How well do first-principles methods describe C6H5AgN2O2S (P212121)?

Volume. Calculations give 10.42 Å³/atom with r2SCAN+rVV10. Measurements give 11.01 Å³/atom (298 K, diffraction).